Computed values

Formula & Space group & Method & Remark & Result & experiment \\
\hline
KCaBr₃ & Pnma, no. 62 & HSE06 & - & computed Eg (direct) 5.98 eV & - \\
Ruddlesden-Popper Sr2TiO4 & I4/mmm & HSE06 & - & computed Eg (direct) 3.76 eV; computed electronic band gap Eg with SOC included 3.57 eV; D_calc 5.05 g cm⁻³; formation energy ΔEcp relative to the most competing phases -11 meV per atom & band gap = 3.52 eV (powder, 295 K, diffuse reflectance), density = 4.7 g/cm³ \\
GdNbO₄ & I4₁/a, no. 88 & HSE06 & - & computed Eg (direct) 5.67 eV & GdNbO4 (monoclinic fergusonite, C2/c): band gap = 4.93 eV (powder, UV-vis diffuse reflectance) \\
AgCuZnSiTe₄ & I4̄, no. 82 & r²SCAN & - & computed Eg (direct) 0.45 eV & - \\
rhombohedral Bi2Te3 & R-3m & HSE06 & - & computed Eg (direct) 0.70 eV & smallest direct gap = 0.18 eV \\
Ag₂In₂Se₃S & C2, no. 5 & HSE06 & - & computed Eg (direct) 1.17 eV & - \\
MnMo2Te4 & C2/m & HSE06 & - & computed Eg (direct) 0.85 eV; computed electronic band gap Eg with SOC included 0.84 eV & - \\
BaNd₂ZnO₅ & I4/mcm, no. 140 & HSE06 & 4f levels left out & computed Eg (direct) 4.73 eV & - \\
Na₅GaGe₂ & P2₁/m, no. 11 & HSE06 & - & computed Eg (direct) 0.99 eV; computed electronic band gap Eg with SOC included 0.38 eV & - \\
Ca₃UO₆ & P2₁/c, no. 14 & HSE06 & - & computed Eg (direct) 4.11 eV & - \\
InSbTe3 & R3m & HSE06 & - & computed Eg (direct) 0.69 eV & - \\
Ba₂GeAs₂ & P2₁/c, no. 14 & HSE06 & - & computed Eg (direct) 1.18 eV; computed electronic band gap Eg with SOC included 0.90 eV & - \\